{"compound": "SnSiO4", "space_group": "F-43m", "method": "HSE06", "remark": "doubtful: the cell isn't fully relaxed", "volume per atom [Å³/atom]": 22}
{"compound": "BaRhO6I", "space_group": "P312, no. 149", "method": "r2SCAN", "volume per atom [Å³/atom]": 15}
{"compound": "Sr2ScAgTe4", "space_group": "P2/m, no. 10", "method": "HSE06", "volume per atom [Å³/atom]": 32}
{"compound": "montroydite (HgO)", "space_group": "Pnma", "experiment": "volume = 16.07 Å³/atom (diffraction)", "method": "r2SCAN+D3(BJ)", "volume per atom [Å³/atom]": 16}
{"compound": "Sn5S8Se2", "space_group": "C2/m, no. 12", "method": "rVV10", "volume per atom [Å³/atom]": 24}
{"compound": "Ga2AlN2P", "space_group": "C2, no. 5", "method": "r2SCAN", "volume per atom [Å³/atom]": 14}
{"compound": "Ni2AuAgSn4", "space_group": "C2/m", "method": "MACE-MPA-0 (machine-learned potential)", "volume per atom [Å³/atom]": 20}
{"compound": "Sr2NH", "space_group": "Fd-3m", "method": "PBEsol", "volume per atom [Å³/atom]": 19}
{"compound": "Ti5VAg8", "space_group": "Cmmm, no. 65", "method": "r2SCAN", "remark": "not the ground state; doubtful", "volume per atom [Å³/atom]": 17}
{"compound": "Fe2Co3PdPt", "space_group": "Cm, no. 8", "method": "PET-OMat-S (machine-learned potential)", "volume per atom [Å³/atom]": 13}
{"compound": "Cr2C", "space_group": "I4/mcm", "method": "PBEsol", "volume per atom [Å³/atom]": 9}
{"compound": "Y2NiAl", "space_group": "P4/mmm", "method": "r2SCAN", "volume per atom [Å³/atom]": 21}
{"compound": "Zr6GeSb2", "space_group": "P-62m", "method": "PBEsol", "volume per atom [Å³/atom]": 21}
{"compound": "PdPtNi2Si4", "space_group": "Pm, no. 6", "method": "SevenNet-0 (machine-learned potential)", "volume per atom [Å³/atom]": 14}
{"compound": "IrRhAl6", "space_group": "C2/m, no. 12", "method": "r2SCAN", "volume per atom [Å³/atom]": 15}
{"compound": "TaVPt2", "space_group": "C2/m", "method": "r2SCAN", "volume per atom [Å³/atom]": 15}
{"compound": "NiAg2Cu4", "space_group": "Cm, no. 8", "method": "HSE06", "volume per atom [Å³/atom]": 13}
{"compound": "CdAl4Sb3AsSe", "space_group": "Pm, no. 6", "method": "PBEsol", "volume per atom [Å³/atom]": 28}
{"compound": "Ag", "space_group": "Fm-3m", "experiment": "volume = 16.87 Å³/atom (diffraction)", "method": "EAM (force field)", "volume per atom [Å³/atom]": 17}
{"compound": "YIr4Ga6", "space_group": "I-42m, no. 121", "method": "PBEsol", "volume per atom [Å³/atom]": 18}
{"compound": "Sc4PdGa3", "space_group": "P4/mmm, no. 123", "method": "PET-OMat-S (machine-learned potential)", "volume per atom [Å³/atom]": 19}
{"compound": "GdOCl", "space_group": "P4/nmm, no. 129", "method": "PBEsol", "volume per atom [Å³/atom]": 17}
{"compound": "LaZn4Ga2", "space_group": "P2/m, no. 10", "method": "PET-OMat-S (machine-learned potential)", "volume per atom [Å³/atom]": 19}
{"compound": "Hf6FeSn2", "space_group": "P-62m", "method": "PBEsol", "volume per atom [Å³/atom]": 20}
{"compound": "BaAg4As2", "space_group": "P42/mnm", "method": "PBEsol", "volume per atom [Å³/atom]": 21}
{"compound": "Ag3Cu", "space_group": "P63/mmc, no. 194", "method": "EAM (force field)", "volume per atom [Å³/atom]": 16}
{"compound": "HfTiPd", "space_group": "Pnma", "method": "SevenNet-0 (machine-learned potential)", "volume per atom [Å³/atom]": 19}
{"compound": "Sr3CaAu6Ag2", "space_group": "F222, no. 22", "method": "PBEsol", "volume per atom [Å³/atom]": 24}
{"compound": "AuCoO2", "space_group": "R-3m, no. 166", "method": "MACE-MPA-0 (machine-learned potential)", "volume per atom [Å³/atom]": 12}
{"compound": "Ti12Al6C5N", "space_group": "P-31m, no. 162", "method": "r2SCAN", "volume per atom [Å³/atom]": 14}
{"compound": "Ca2AlGaAs2O2", "space_group": "Cm", "method": "PBEsol", "volume per atom [Å³/atom]": 18}
{"compound": "CuCo2As2O8", "space_group": "P-1, no. 2", "method": "r2SCAN+rVV10", "volume per atom [Å³/atom]": 12}